1. In7P2As5 in R3m: PET-OMat-S (machine-learned potential) E$_f$ -0.23 eV per atom
2. Ti$_2$N (titanium nitride) in P-3m1: PBE (remark: doubtful: it includes the strain energy of another functional's geometry) E$_f$ -1.28 eV per atom [expt.: Ti2N (P42/mnm): formation enthalpy = -397.4 kJ/mol (handbook value quoted as experimental)]
3. cubic double perovskite Cs$_2$AgInI$_6$: r2SCAN E$_f$ -1.19 eV per atom
4. ordered Ag$_2$S$_{0.5}$Se$_{0.5}$ in Amm2: LDA (remark: doubtful: it includes the strain energy of another functional's geometry) E$_f$ 0.07 eV per atom